DFT results

Rb2HgO2 (I4/mmm) ((110) plane strained biaxially by -3%) was studied in PET-OMat-S+D3(BJ) (machine-learned potential), where its atomic volume equals 23.7 Å^3/atom. As measured, unstrained Rb2HgO2 (I4/mmm) has a volume of 24.20 Å³/atom (diffraction). Within HSE12s, Sr2Cu2Al (Immm) is found to have an atomic volume of 26.0 Å^3/atom. MgCu2SiS4 (I-42m) (+0.75% biaxial strain in the (001) plane) was studied in DFT-LDA, where its atomic volume equals 17.9 Å^3/atom. Experiment gives unstrained MgCu2SiS4 (Pmn21) a volume of 18.83 Å³/atom (293 K, diffraction). Within GFN1-xTB (tight binding), PbSi3CGe3 (Pmm2) (+1.2% biaxial strain in the (100) plane) is found to have an atomic volume of 21.7 Å^3/atom. Within HISS, CaZnO2 (P3121) is found to have an atomic volume of 13.7 Å^3/atom. Within DFT (PBEsol), bcc molybdenum ((110) plane strained biaxially by +1.6%) is found to have an atomic volume of 15.6 Å^3/atom. When unstrained Mo (Im-3m) is measured, the volume is 15.57 Å³/atom (diffraction). BaSrPd2Zn2 (P-3m1) was studied in MS-B86bl, where its atomic volume equals 25.8 Å^3/atom. Within HSE12, Ti3N2 (R-3c) is found to have an atomic volume of 10.9 Å^3/atom. La3AlO (Pm-3m) was studied in HISS, where its atomic volume equals 25.6 Å^3/atom. Within r2SCAN meta-GGA, ScInN2 (Pmmn) (-1% uniaxial strain along [001]) is found to have an atomic volume of 12.0 Å^3/atom. Within HSE06 hybrid DFT, D022 NbNi3 (under uniaxial strain of +2% in the [001] direction) is found to have an atomic volume of 12.0 Å^3/atom. In the lab, unstrained NbNi3 (I4/mmm) shows a volume of 12.14 Å³/atom (diffraction). Cs2SrMnI5Br (I4mm) was studied in DFT (PBEsol), where its atomic volume equals 41.8 Å^3/atom. Within r2SCAN meta-GGA, Zr2InZn6 (P6/mmm) is found to have an atomic volume of 17.3 Å^3/atom. Within PBEsol+D3(BJ), NaCaCdBi (F-43m) is found to have an atomic volume of 25.6 Å^3/atom. Within rVV10, PtSeS (P2/m) is found to have an atomic volume of 21.3 Å^3/atom. Within TM, Mg3ZnO4 (P4/mmm) (-4.5% uniaxial strain along [100]) is found to have an atomic volume of 9.2 Å^3/atom.